Simulation summary

Cd3In3P3Se2S in Cm, at 1.5 GPa; hybrid DFT (HSE06); calculated band gap: 1.5 eV
AsCo<sub>2</sub>LaSb in No. 42; WC; calculated band gap: 0.0 eV
ordered Al<sub>0.25</sub>In<sub>0.75</sub>O in No. 38; hybrid DFT (HSE06); calculated band gap: 2.3 eV
Ga<sub>3</sub>IrLa in No. 107; N12 (remark: without LO-TO splitting); highest zone-center phonon frequency: 239 cm-1
AgCdO<sub>4</sub>P in No. 82; DFT (PBEsol); volume: 16 Å³/atom
Ge<sub>2</sub>HfTa<sub>2</sub>Zr in No. 107; optB88-vdW; density of states within about 0.2 eV of the Fermi level: 0.473 states/eV per atom
Ca<sub>2</sub>Pd<sub>3</sub>Sn<sub>2</sub> in No. 160; hybrid DFT (HSE06); volume: 22 Å³/atom
C15 LaRh2 in Fd-3m; rVV10; volume: 20 Å³/atom; vs expt.: volume = 18.49 Å³/atom (diffraction)
Sn2Ge3S2Te3 in Cm, +1% uniaxial strain along [100]; PET-MAD-S 1.6 (machine-learned potential); volume: 27 Å³/atom
Cu<sub>3</sub>Ir<sub>6</sub>Mg<sub>2</sub>Zn in No. 35; DFT (r2SCAN); density of states within about 0.4 eV of the Fermi level: 0.692 states/eV per atom; highest zone-centre vibration of the computed cell: 333.2 cm⁻¹; energy of mixing from Ir2CuZn and Ir2CuMg in the P4mm structure: -8.446 meV/atom
CaBiBS4 in C2/m; DFT (PBEsol); formation energy: -0.9 eV/atom
Pt<sub>4</sub>W in No. 87; DFT (PBEsol); volume: 15 Å³/atom
litharge (lead monoxide), biaxial ε<sub>∥</sub> = -1.5%, (110) plane; DFT-LDA; volume: 19 Å³/atom; vs expt.: unstrained PbO (P4/nmm): volume = 19.83 Å³/atom (295 K, diffraction)
CrNb<sub>6</sub> in No. 12; HSE12s; calculated band gap: 0.0 eV
Rb2K2Sr3CaSb4 in Fmm2; DFT (PBEsol); bulk modulus: 16 GPa
AsScSeZn in No. 160; hybrid DFT (HSE06); lowest optical phonon at the zone centre (negative if imaginary): 44.92 cm⁻¹
lead disulfide (PbS<sub>2</sub>) in No. 140; DFT (r2SCAN); volume: 24 Å³/atom
BaCrF<sub>6</sub> in No. 166, under 12 GPa pressure; HSEsol; net magnetic moment: 0.2 μB/atom
AgMgY<sub>2</sub> in No. 123; DFT-LDA; volume: 24 Å³/atom
Ti4C3O in Cmmm; PET-OMAD-S (machine-learned potential); volume: 10 Å³/atom
AgNiZr<sub>2</sub> in No. 225; PET-OMat-S (machine-learned potential); formation energy: -0.1 eV/atom
MoPt<sub>6</sub>Zn in No. 123; PET-OMAD-S (machine-learned potential) (remark: without LO-TO splitting); highest zone-center phonon frequency: 213 cm-1
MgZn4O5 in I4/mmm; DFT (r2SCAN); formation energy: -1.8 eV/atom
HfMnCu3Zn in R3m; DFT (r2SCAN) (remark: not the ground state); volume: 14 Å³/atom
Cl<sub>2</sub>LiO<sub>4</sub>Sb<sub>3</sub> in No. 38, biaxial ε<sub>∥</sub> = +1%, (100) plane; DFT (r2SCAN); lowest optical phonon at the zone centre (negative if imaginary): 74.08 cm⁻¹
rutile chromium(IV) oxide; MACE-MPA-0 (machine-learned potential) (remark: not the ground state); volume: 10 Å³/atom; vs expt.: volume = 9.50 Å³/atom (diffraction)
CdCsP in No. 194; PET-OMat-S (machine-learned potential); volume: 34 Å³/atom
RuNi2AgAl4 in P4/mmm; TM; volume: 13 Å³/atom
Ag<sub>3</sub>NiPd in No. 10, under 4 GPa pressure; DFT (PBEsol); lattice constant a: 4.764 Å; lattice constant b: 2.755 Å; lattice constant c: 11.22 Å; density: 11.13 g/cm³; mean distance to the nearest neighbour: 2.670 Å; shortest distance from Ag to its first shell of neighbours: 2.620 Å
GaHg<sub>2</sub>KTe<sub>4</sub> in No. 121; DFT (PBEsol); formation energy: -0.3 eV/atom
MgTi2Mo in P4/mmm; hybrid DFT (HSE06) (remark: without LO-TO splitting); highest zone-center phonon frequency: 310 cm-1
sodium ozonide (NaO<sub>3</sub>) in No. 4, ε_[001] = +1%, uniaxial; DFT (r2SCAN); volume: 13 Å³/atom; vs expt.: unstrained NaO3 (Imm2): volume = 13.33 Å³/atom (diffraction)